At the r2SCAN+SOC level, Y8C3NS4 (R-3m) shows a D(E) averaged from about 0.4 eV below to about 0.4 eV above EF of 0.144 states/eV per atom. At the optPBE-vdW level, Ca2IrZn6 (P-3m1) (remark: doubtful) shows a D(E) averaged from about 0.2 eV below to about 0.2 eV above EF of 0.338 states/eV per atom. According to PBEsol, the neutral O vacancy in Cu3InO2 (No. 49) (24-site supercell) has a D(E) averaged from about 0.4 eV below to about 0.4 eV above EF of 0.194 states/eV per atom. According to HSEsol, CdBeZnHgTe4 (I-4) has a theoretical bandgap energy of 1.8 eV. At the r2SCAN level, substitutional Ba on the Sr site (site 1 of 2) in Bi2Sr2O7 (No. 74) (1 in every 8 substituted) shows an energy of substitution of 0.5 eV. At the MACE-MPA-0+D3(BJ) (machine-learned potential) level, WMo3Se6S2 (No. 8) shows a ΔEf of -0.7 eV atom⁻¹. According to PBEsol, the AlZn2Y3Mg3(10-10) surface (No. 189) (thickness t = 19.7 Å) has a surface formation energy of 1.3 J m⁻². According to HSE06, the AlCo2Si(110) surface (No. 123) (thickness t = 3.8 Å) has a theoretical bandgap energy of 0.0 eV. At the rVV10 level, NbW2TiSe8 (No. 187) shows a ΔEf of -0.7 eV atom⁻¹. According to r2SCAN, the Ni2TaTiSi2(010) surface (No. 38) (thickness t = 7.9 Å) has a theoretical bandgap energy of 0.0 eV. According to HSE06, a neutral Mo vacancy (site 2 of 3) in W4Mo3CrC8 (Amm2) (32-atom cell, from the pure elements) (remark: doubtful: it includes the strain energy of another functional's geometry) has a defect formation enthalpy ΔHf of 6.9 eV. According to r2SCAN+D3(BJ), Ga3In5TeSe7 (No. 6) has a theoretical widest band gap in the vicinity of the Fermi level of 0.929 eV and a theoretical E_LUMO − E_HOMO of 0.929 eV. According to PET-OMat-S (machine-learned potential), the AlZnNi4(100) surface (No. 12) (thickness t = 15.3 Å) has a surface formation energy of 2.1 J m⁻². According to r2SCAN+SOC, the Sn2Ta(0001) surface (No. 180) (thickness t = 12.3 Å) has a work function of 4.2 eV. According to PBEsol, Zn3Si2GeC3S3 (P31m) has a mass per unit volume of 4.456 g/cm³, a mean NN distance of 2.039 Å, a lattice parameter along the a axis of 5.760 Å, a cell parameter along the c axis of 5.930 Å, a mean Ge–neighbor distance (3 nearest neighbors) of 2.053 Å and a mean Si–neighbor distance (3 nearest neighbors) of 1.940 Å. At the vdW-DF-C09 level, Sr2CuS3 (Immm) shows a D(E) averaged from about 0.4 eV below to about 0.4 eV above EF of 0.151 states/eV per atom. At the r2SCAN level, B1 lead monoselenide shows a G_Hill of 29.53 GPa, a Hill Young's modulus EH of 74.39 GPa, an elastic constant C11 of 128.0 GPa, an elastic constant C12 of 13.34 GPa, an elastic constant C44 of 18.30 GPa and a Voigt-Reuss-Hill Poisson ratio ν_VRH of 0.260. In the lab, PbSe (Fm-3m) shows a shear modulus of 25.4 GPa, a Young's modulus of 65.2 GPa (rock salt, ultrasonic sound velocity), a C11 of 123.7 GPa (rock salt, 298 K), a C12 of 19.8 GPa (rock salt, 195.8 K), a C44 of 15.9 GPa (rock salt, 298 K) and a Poisson's ratio of 0.29 (300 K, from measured sound speeds, ultrasonic pulse-echo). According to r2SCAN, the (100) surface of MoRh2Co (I4/mmm) (7.5 Å film) has a mean NN distance of 2.574 Å, a z_max − z_min of the slab's atomic positions of 5.660 Å and a minimum nearest-neighbour distance of 2.543 Å. At the LDA level, the Zn2AgSc(110) surface (No. 225) (thickness t = 9.0 Å) shows a D(E) averaged from about 0.2 eV below to about 0.2 eV above EF of 0.448 states/eV per atom. According to v2-sregTM, Ga5Ti2 (No. 127) has a D(E) averaged from about 0.4 eV below to about 0.4 eV above EF of 0.550 states/eV per atom. According to r2SCAN+rVV10, Te substituting for I (site 2 of 3) in GeI2 (R-3m) (16.7% Te) has a theoretical widest band gap in the vicinity of the Fermi level of 1.258 eV and a theoretical E_LUMO − E_HOMO of 0.000 eV. Experiment gives undoped GeI2 (P-3m1) a band gap of 2.59 eV (optical measurement). According to HSE06, the neutral Zn vacancy in ZnPt3Ca2 (No. 166) (24-site supercell) has a D(E) averaged from about 0.4 eV below to about 0.4 eV above EF of 0.340 states/eV per atom. According to vdW-DF2, the neutral Ti vacancy (site 2 of 2) in SnTi4Te8 (No. 166) (26-site supercell, all Δμ = 0 relative to the elemental phases) (remark: doubtful: it includes the strain energy of another functional's geometry) has a defect formation enthalpy ΔHf of 2.1 eV. At the PBEsol level, the Co2MoTi3(101) surface (No. 123) (thickness t = 8.6 Å) shows a theoretical bandgap energy of 0.0 eV. According to r2SCAN, a neutral Sn antisite on the Si site (site 8 of 8) in Sn3GeSi8 (No. 156) (48-site supercell) has an average nearest-neighbor outward relaxation at the defect site of 0.147 Å and a displacement d_max of the most displaced host atom of 0.200 Å. At the r2SCAN level, Hg3Pd6Mg3La2Sr (No. 22) shows a D(E) averaged from about 0.4 eV below to about 0.4 eV above EF of 0.467 states/eV per atom and a mixing enthalpy with respect to I-4m2 SrMgPd2Hg and I-4m2 LaMgPd2Hg of 4.266 meV atom⁻¹. According to HSE06, Pt5Cu3 (R-3m) has an incompressibility of 222 GPa. According to r2SCAN, a neutral Ni-on-Pd antisite in SrPdNiSb2 (P4/nmm) (30-atom cell, from the pure elements) has a defect formation enthalpy ΔHf of 0.5 eV. According to HISS, the (101) surface of SrGa6 (P4/nbm) (4.8 Å film) (remark: doubtful: the cells may differ in a second way, such as a distortion that only some of them made, so their differences needn't come from the stated change) has a work function of 3.3 eV. At the TPSS level, the (110) surface of SrB6 (Pm-3m) (8.9 Å film) (remark: doubtful: it includes the strain energy of another functional's geometry) shows a surface formation energy of 2.9 J m⁻². According to PBEsol, the (001) surface of aragonite CaCO3 (Pnma) (11.9 Å film) has an ionization potential of 5.1 eV. At the r2SCAN-L level, the neutral Ca vacancy in Ca3NTe (No. 221) (40-site supercell) shows a D(E) averaged from about 0.4 eV below to about 0.4 eV above EF of 0.327 states/eV per atom.